Calculated properties

HISS gives MoNi [P4/mmm, #123] (same cell size and shape as MoIr) a calculated E_gap of 0.00 eV.
When MgGa2Se4 (I-4) is measured, the band gap is 2.96 eV (defect chalcopyrite-like, tetragonal, powder, 300 K, UV-Vis-NIR diffuse reflectance). PBEsol+SOC predicts that MgGa2Se4 [I-4] has a calculated E_gap of 1.72 eV.